Simulation summary

formula; space group; case; theory; remark; cell volume per atom [Å^3/atom]; measured
W2MnSi; Fm-3m, No. 225; -; DFT (PBEsol); not the ground state; 13.6; -
Ga2NAs; Pmn2_1, No. 31; -; PET-OMat-S (machine-learned potential); -; 16.9; -
Al3Si6N11; P4bm; -; PET-OMAD-S (machine-learned potential); -; 10.9; -
Ti2Mo2CN3; Pmm2, No. 25; -; PET-MAD-S 1.6 (machine-learned potential); -; 9.9; -
zincite (zinc oxide); -; at a pressure of 5 GPa; DFT (PBE); -; 12.0; ZnO (P63mc) at ambient pressure: volume 11.90 Å³/atom (293 K, diffraction)
BiAsTe2; P3m1, No. 156; -; r²SCAN+rVV10; -; 30.5; -
Sn2Cu3Pd3; Pmm2, No. 25; -; DFT (PBEsol); -; 14.8; -
BaSrTi2O6 (BST50); Fm-3m, No. 225; uniaxial strain ε = -1.5% along [111]; rigid-ion Morse (force field); -; 12.3; -
InYN2; I4_1/amd, No. 141; -; DFT-LDA; -; 13.2; -
ordered Sn0.5Ge0.1Si0.4; R3m, No. 160; +2% equibiaxial strain in (11-20); PET-MAD-S 1.6 (machine-learned potential); -; 28.1; -
PtMg2; Fm-3m; -; PET-OMat-S (machine-learned potential); -; 20.7; -
HfWS3Te; P3m1, No. 156; -; PBE+D3(BJ); -; 20.9; -
HfC (hafnium carbide); P-6m2, No. 187; -; DFT (PBEsol); -; 13.0; -
Pt6GeSi2; P31m, No. 157; -; DFT (PBEsol); -; 14.7; -
HgNa2O2; I4/mmm, No. 139; +1.6% equibiaxial strain in (001); PET-OMat-S (machine-learned potential); -; 16.6; unstrained HgNa2O2 (I4/mmm): volume 15.49 Å³/atom (diffraction)
Al3BiO6; R3, No. 146; -; DFT (PBEsol); -; 10.1; -
SiGe; R3m; -; DFT (PBE); -; 22.1; -
zincblende aluminum phosphide; -; -; PBE+SOC; -; 20.9; -
rhombohedral perovskite potassium niobate; -; -; MS2; -; 13.3; KNbO3 (P4mm): volume 12.98 Å³/atom (diffraction)
ordered CdS0.5Se0.5; P-4m2, No. 115; +3% equibiaxial strain in (110); DFT-LDA; -; 26.3; -
ZnCd2S2Se; Imm2, No. 44; -; Stillinger-Weber (force field); -; 24.1; -
ordered Sn0.4375Si0.5625; R3m, No. 160; -1.5% equibiaxial strain in (0001); SevenNet-l3i5 (machine-learned potential); -; 26.3; -
WSnO5; I4mm, No. 107; -; SCAN; -; 18.4; -
Si5GeN8; Pm; -1.5% biaxial strain in the (001) plane; GFN1-xTB (tight binding); -; 11.4; -